BaNb2O6 (Pmma, orthorhombic) was studied in r2SCANh, where its volume per atom equals 14.0 Å3/atom. Experiment gives BaNb2O6 (P21/c) a volume of 13.86 Å³/atom (diffraction).
La2PbGe2 (Cmmm, orthorhombic) was studied in r2SCAN+rVV10, where its volume per atom equals 26.9 Å3/atom.
Within r²SCAN, Fe3Co3Ga2B (P-62m, hexagonal) is found to have a volume per atom of 11.3 Å3/atom.
Within r²SCAN, CrB-type NiB is found to have a volume per atom of 7.9 Å3/atom. As measured, it has a volume of 8.02 Å³/atom (diffraction).
NiSi3P4 (I-42m, tetragonal) was studied in r²SCAN, where its volume per atom equals 17.3 Å3/atom. As measured, NiSi3P4 (I-42m) has a volume of 17.22 Å³/atom (diffraction).
Li4Sr2MgSi2N6 (C2/m, monoclinic) was studied in r²SCAN, where its volume per atom equals 11.7 Å3/atom.
La2Ni4ZnGe3 (P4mm, tetragonal) was studied in PBEsol, where its volume per atom equals 16.9 Å3/atom.
MgAg4In (C2/m, monoclinic) was studied in r²SCAN, where its volume per atom equals 18.2 Å3/atom.
BaSr4O5 (C2/m, monoclinic) was studied in r2SCAN+rVV10, where its volume per atom equals 17.8 Å3/atom.
CePtZn (Pnma, orthorhombic) was studied in r²SCAN, where its volume per atom equals 20.6 Å3/atom.
PbCrO(BO3) (Pnma) was studied in r2SCAN+U, where its volume per atom equals 12.2 Å3/atom. When it is measured, the volume is 12.00 Å³/atom (diffraction).
Ag2MgSiTe4 (I-4) was studied in r²SCAN, where its volume per atom equals 31.3 Å3/atom.